{"formula": "rhombohedral germanium telluride", "case": "under uniaxial strain of -1% in the [1-100] direction", "xc": "PBEsol", "cell volume per atom [Å3/atom]": 26.1, "measured": "unstrained GeTe (Fm-3m): volume 26.81 Å³/atom (diffraction)"}
{"formula": "CuAuZnSiSe4", "sg": "I-4", "xc": "BEEF-vdW", "formation energy [eV atom⁻¹]": -0.31}